Simulation summary

## Li2Ni3SbO8 (R-3m)
GGA-PBEsol results
density of states within about 0.4 eV of the Fermi level: 0.402 states/eV per atom
spin polarisation near the Fermi level: 87.48 %
largest spin moment on one atom: 0.731 μB

## zinc-blende ZnS, under biaxial strain of +1.5% in the (001) plane
PBE+D3(BJ) results
theoretical band gap: 2.06 eV
expt.: unstrained ZnS (zincblende, F-43m): band gap 3.68 eV (300 K)

## Ga8P3As2Sb3 (Pm), +2.4% biaxial strain in the (100) plane
DFT-LDA results
volume: 24.2 Å³/atom

## CdBrI, 2D sheet
WC results
theoretical smallest direct gap: 2.779 eV

## WMo2ReS8 (Pmm2), +3% strain along [100], no Poisson relaxation
revPBE results
theoretical band gap: 0.00 eV

## MnCr2O4 (I41md), +3% biaxial strain in the (100) plane
WC results
theoretical band gap: 1.13 eV
expt.: unstrained MnCr2O4 (Fd-3m): band gap 2.5 eV (single crystal, 10 K, optical conductivity onset from reflectivity)

## TaW (Cmmm)
r2SCAN meta-GGA results
density of states within about 0.2 eV of the Fermi level: 0.732 states/eV per atom
mean Fermi velocity: 6.480 10⁵ m/s
shear modulus (Hill average): 72.84 GPa
Young's modulus (Hill average): 199.6 GPa
Poisson's ratio (Hill average): 0.370
longitudinal speed of sound in a polycrystal: 4.431 km/s

## white tin (Sn), -2.4% strain along [110], no Poisson relaxation
PET-OMAD-S (machine-learned potential) results
energy relative to the unstrained cell: 4.386 meV/atom
uniaxial stress, positive in tension: -2.320 GPa

## MgCd2Se3 (P6_3mc)
GGA-PBE results
formation energy: -0.83 eV/atom

## ZB GaAs, uniaxial [111] strain of +1%
r2SCAN meta-GGA results
energy relative to the unstrained cell: 0.979 meV/atom
uniaxial stress, positive in tension: 1.393 GPa

## RbKAl2H8 (Cmmm)
SevenNet-0 (machine-learned potential) results
remark: doubtful
lowest optical phonon at the zone centre (negative if imaginary): 24.85 cm⁻¹

## ordered Ta0.5Nb0.5C (P-3m1)
GGA-PBE results
density of states within about 0.4 eV of the Fermi level: 0.336 states/eV per atom

## Y2MnFeO6 (Fm-3m)
DFT-LDA results
density of states within about 0.2 eV of the Fermi level: 0.238 states/eV per atom
spin polarisation near the Fermi level: -97.12 %
largest spin moment on one atom: 3.494 μB

## SnSi2O6 (C2)
PET-OMAD-S (machine-learned potential) results
volume: 14.2 Å³/atom

## NaSbTe2 (R-3m), +2.4% uniaxial strain along [0001]
CHGNet 0.3.0 (machine-learned potential) results
volume: 32.3 Å³/atom

## Eu2CoSi2O7 (P-42_1m)
PBE+U results
volume: 14.3 Å³/atom

## WMn2Al (Fm-3m)
PW91 results
density of states within about 0.2 eV of the Fermi level: 0.786 states/eV per atom
mean Fermi velocity: 2.287 10⁵ m/s
spin polarisation near the Fermi level: -66.36 %
largest spin moment on one atom: 0.538 μB

## Na3LiZn2S4 (Imm2), at 5 GPa
GGA-PBEsol results
longest distance from Na to its first shell of neighbours: 3.294 Å
change in volume: -10.77 %

## GaAlNP (R3m)
r2SCAN+rVV10 results
theoretical band gap: 0.00 eV

## Hg3SSeTe (P3m1)
GGA-PBEsol results
elastic constant C44: 12.06 GPa
Poisson's ratio (Hill average): 0.368
longitudinal speed of sound in a polycrystal: 2.925 km/s
transverse speed of sound in a polycrystal: 1.335 km/s
elastic Debye temperature: 145.1 K

## ZnPbBi2 (P4/mmm)
LAK results
remark: doubtful: it includes the strain energy of another functional's geometry
formation energy: 0.35 eV/atom

## ordered WVSe1.5Te2.5 (P3m1)
rev-vdW-DF2 results
density of states within about 0.4 eV of the Fermi level: 0.396 states/eV per atom
spin polarisation near the Fermi level: -22.01 %
largest spin moment on one atom: 0.810 μB

## KLaSn2O6 (P4/mmm)
MACE-MPA-0 (machine-learned potential) results
remark: without LO-TO splitting
highest zone-center phonon: 705 cm-1

## Ge2As2STe4 (R3m), under biaxial strain of +1% in the (0001) plane
DFT-LDA results
volume: 25.6 Å³/atom

## ordered Hf0.5Zr0.5NiSi2 (Pm), +1.5% biaxial strain parallel to (001), zero out-of-plane strain
GGA-PBE results
density of states within about 0.2 eV of the Fermi level: 0.299 states/eV per atom

## MnPt3 (P4/mmm)
MACE-MPA-0 (machine-learned potential) results
remark: not the ground state
formation energy: -0.38 eV/atom

## MgBiVO5 (P2_1/c), under biaxial strain of +0.8% in the (001) plane
DFT-LDA results
theoretical smallest direct gap: 3.043 eV

## BaPbTi2O6 (I4mm)
PW91 results
remark: doubtful: it includes the strain energy of another functional's geometry
formation energy: -2.72 eV/atom

## SnZnSSe (P3m1)
PET-OMat-S (machine-learned potential) results
lowest optical phonon at the zone centre (negative if imaginary): 31.31 cm⁻¹

## ordered GaP0.2As0.8 (I-4), under biaxial strain of +1.5% in the (001) plane
PET-OMat-S (machine-learned potential) results
energy relative to the unstrained cell: 3.387 meV/atom
mean in-plane stress, positive in tension: 1.518 GPa

## α2-Ti3Ga, +1.5% strain along [11-20], no Poisson relaxation
r2SCAN+rVV10 results
energy relative to the unstrained cell: 2.105 meV/atom
uniaxial stress, positive in tension: 2.819 GPa

## BiNbO4 (Cmmm)
GGA-PBEsol results
density: 7.253 g/cm³
mean distance to the nearest neighbour: 2.032 Å
lattice constant a: 7.172 Å
lattice constant b: 7.265 Å
lattice constant c: 3.215 Å
mean distance from the Nb site to its 6 nearest neighbours: 2.007 Å
expt.: BiNbO4 (phase not stated): density 7.297 g/cm³ (from XRD lattice parameters)